Compound, Space group, Case, Functional, Remark, Result, measured
Ge₃Si₂C, No. 8, -, PBEsol, -, formation energy per atom 0.38 eV atom⁻¹, -
Al₂B₃N₅, No. 160, uniaxial strain ε = +1.5% along [0001], PBEsol, -, average strain perpendicular to the loading direction -0.196 %, -
In₅BN₆, No. 157, -, PET-OMat-S+D3(BJ) (machine-learned potential), -, second-order elastic constant C44 63.03 GPa, -
Li4YTaO6, C2, +0.8% uniaxial strain along [100], r2SCAN, -, calculated min. direct gap 4.550 eV, -
MgZn₂Se₃ (magnesium zinc selenide), No. 44, -, r2SCAN, -, calculated band gap 2.30 eV, -
MoSe₂ (molybdenum selenide), -, "sheet, +2.4% in-plane uniaxial strain perpendicular to the shortest lattice vector", LDA, without LO-TO splitting, highest optical phonon frequency at Γ 356 cm⁻¹, -
scheelite-type ReNaO₄, -, +3.6% biaxial (001) strain at constant perpendicular cell length, PBEsol, doubtful, hole effective mass (harmonic mean over directions) 4.100 m_e, -
MgHfO3, R3c, -, MACE-MPA-0 (machine-learned potential), -, second-order elastic constant C44 93.61 GPa; VRH Poisson's ratio 0.267; aggregate compressional wave velocity VP 6.277 km/s; polycrystalline shear wave velocity 3.541 km/s; θD from the mean sound velocity 517.3 K, -
Na₃V₃RhO₈ (sodium vanadium rhodium oxide), No. 12, -, PBE+U, -, magnetization M 0.07 Bohr magnetons per atom, -
CdHgSeTe, R3m, -, PBE, -, formation energy per atom -0.33 eV atom⁻¹, -
CsLiTa2O6, Fm-3m, -, HSE06@PBE, -, calculated min. direct gap 3.902 eV, -
ordered Ta₀.₂Nb₀.₈N, No. 38, +1.5% isotropic strain within the (001) plane, PBEsol, -, atomic volume 10.9 Å³/atom, -
PbSnCs₂Cl₃Br₃, No. 6, under 3 GPa pressure, PBE, -, atomic volume 34.0 Å³/atom, -
MgTaNbO₆ (magnesium tantalum niobium oxide), No. 113, -1.2% isotropic strain within the (001) plane, PBEsol, -, calculated min. direct gap 2.557 eV, -
LuInGa₂O₆ (lutetium indium gallium oxide), No. 164, -, SevenNet-l3i5 (machine-learned potential), -, isotropic shear modulus μ (Hill approximation) 73.16 GPa; E_Hill 191.5 GPa; second-order elastic constant C11 250.1 GPa; second-order elastic constant C12 123.4 GPa; second-order elastic constant C13 127.8 GPa; second-order elastic constant C33 245.4 GPa, -
Ga6AlN7, C2/m, -, SevenNet-l3i5 (machine-learned potential), -, atomic volume 9.6 Å³/atom, -
GaCoO₃ (gallium cobalt oxide), No. 221, -, r2SCAN, -, magnetization M 0.34 Bohr magnetons per atom, -
Pt₂ZnCoO₄ (platinum zinc cobalt oxide), No. 10, -, LDA, doubtful: it includes the strain energy of another functional's geometry, formation energy per atom -1.15 eV atom⁻¹, -
ordered KCl₀.₅Br₀.₅, No. 166, -, vdW-DF-cx, -, calculated min. direct gap 4.819 eV, -
WS₂ (tungsten sulfide), -, "sheet, under an in-plane biaxial strain of +2%", revPBE, -, IP 5.49 eV, -
cubic TiBaO₃, -, +0.8% isotropic strain within the (001) plane, LDA, -, atomic volume 12.4 Å³/atom, unstrained TiBaO3 (Pm-3m): volume 12.86 Å³/atom (diffraction)
ordered Hf₀.₇₅Zr₀.₂₅O₂, No. 1, +1% isotropic strain within the (001) plane, PBEsol, -, atomic volume 11.1 Å³/atom, -
TaC, P3m1, -, PBEsol, -, cell length a 3.399 Å; cell parameter along the c axis 27.43 Å; theoretical density 11.67 g/cm3; mean NN distance 2.067 Å; shortest bond length from C to its first coordination sphere 2.053 Å; distance from carbon to the furthest atom in its first coordination sphere 2.088 Å, "TaC (rock salt, Fm-3m): density 14800 kg/m³, or 14.8 g/cm³"
VTaNb₄C₂N₄, No. 8, uniaxial strain ε = +2% along [100], r2SCAN, -, distance from tantalum to the furthest atom in its first coordination sphere 2.221 Å; average strain perpendicular to the loading direction -0.474 %, -